Measurements on unstrained Li3N (P6/mmm) find a volume of 11.36 Å³/atom (diffraction).
Task: estimate the PET-MAD-S 1.6 (machine-learned potential) result for cubic Li3N (Pm-3m, cubic) (uniaxially strained by -2% along [001]).
Answer: V/N 14.2 Å^3/atom

Q: What does r²SCAN give for orthorhombic Sc3Pt2Al (Immm, orthorhombic) (under biaxial strain of -2% in the (001) plane)?
A: The V/N is 18.5 Å^3/atom.

Q: What does r²SCAN give for trigonal ordered Ga0.75Al0.25As0.5Sb0.5 (P3m1, trigonal) (under biaxial strain of -3% in the (11-20) plane)?
A: The V/N is 24.8 Å^3/atom.

Q: What does r²SCAN give for SrAsPN4 (Cc) (on the lattice of CaAsPN4)?
A: The static relative permittivity is 9.7.

Task: estimate the GGA-PBEsol result for tetragonal CoAg2Cu (P4/mmm, tetragonal).
Answer: c12 91.44 GPa, c13 126.2 GPa, c33 174.3 GPa, c44 72.50 GPa, maximum atom-resolved spin moment 1.773 Bohr magnetons and VRH Poisson's ratio 0.352

Task: estimate the HSE12s+SOC result for CsAg2RhF6 (R-3) (-0.8% uniaxial strain along [11-20]).
Answer: computed bandgap energy 4.49 eV

Task: estimate the BEEF-vdW result for orthorhombic Ti2MoPd3Ge3 (Amm2, orthorhombic).
Answer: V/N 15.9 Å^3/atom

Task: estimate the r²SCAN result for rhombohedral ordered Ga0.6Al0.4P0.6Sb0.4 (R3m, rhombohedral).
Answer: V/N 23.7 Å^3/atom

Q: What does r²SCAN give for rhombohedral MgHfO3 (R-3, rhombohedral)?
A: The static relative permittivity is 13.9.

In the lab, Pt (Fm-3m) shows a resistivity of 10.6 μΩ cm (bulk).
Task: estimate the GGA-PBEsol result for Pt.
Answer: electron-phonon resistivity at 300 K 7.8 micro-ohm cm

Q: What does TASK give for trigonal K3H2F (P-3m1, trigonal)?
A: The computed bandgap energy is 6.68 eV.

Task: estimate the HSE result for monoclinic Li5InO4 (P2/m, monoclinic).
Answer: computed bandgap energy 5.03 eV

Q: What does PET-OMAD-S+D3(BJ) (machine-learned potential) give for AgIn3Sb2Te2 (P-4m2) (+1% biaxial strain in the (001) plane)?
A: The V/N is 32.8 Å^3/atom.

Task: estimate the DFT-LDA result for monoclinic CdHgZn4S4Se2 (Cm, monoclinic) (remark: doubtful).
Answer: hole eff. mass (directional harmonic avg.) 0.219 m₀

Task: estimate the r2SCAN+rVV10 result for rhombohedral Sc2OSeF2 (R-3m, rhombohedral).
Answer: effective mass of electrons 1.27 m₀

Q: What does r²SCAN give for Hf2CoP (Amm2)?
A: The ΔEf is -0.90 eV/atom.

Q: What does N12-SX give for MnFeS2 (P-4m2) (remark: doubtful)?
A: The maximum atom-resolved spin moment is 2.841 Bohr magnetons.

Q: What does GGA-PBEsol give for monoclinic CuInAg (P21/m, monoclinic)?
A: The mean bond length between the Ag site and its 5 nearest neighbours is 2.793 Å.

Q: What does GGA-PBEsol give for cubic ordered NiSn1.25Ge0.75 (P-43m, cubic) (uniaxially strained by +2.4% along [001])?
A: The frequency of the lowest Γ-point optical mode (negative values denote imaginary frequencies) is 54.96 cm⁻¹.

When In2S3 (γ, P-3m1) is measured, the refractive index is 2.84 (300 K, Sb-doped). When unstrained In2S3 (I41/amd) is measured, the electronic permittivity is 6.5.
Task: estimate the r²SCAN result for In2S3 (C2/m) (+1% biaxial strain in the (001) plane).
Answer: frequency of the lowest Γ-point optical mode (negative values denote imaginary frequencies) 35.77 cm⁻¹, mean high-frequency relative permittivity 7.061 and n_avg (long-wavelength limit, mean over directions) 2.657

Q: What does HSE give for monoclinic K2Ag2ThS4 (C2/m, monoclinic) (uniaxially strained by -1.6% along [100])?
A: The computed bandgap energy is 2.46 eV.

Task: estimate the r²SCAN result for rhombohedral Sn3PbO6 (R3, rhombohedral).
Answer: V/N 18.4 Å^3/atom

Q: What does HSE give for SrHg2Mg2 (I4/mmm)?
A: The near-Fermi-level density of states (DOS, window half-width ≈ 0.2 eV) is 0.483 states/eV per atom.

Task: estimate the TM result for DyMn2Si2 (I4/mmm).
Answer: near-Fermi-level density of states (DOS, window half-width ≈ 0.2 eV) 1.020 states/eV per atom, spin polarization near EF -58.05 % and maximum atom-resolved spin moment 4.624 Bohr magnetons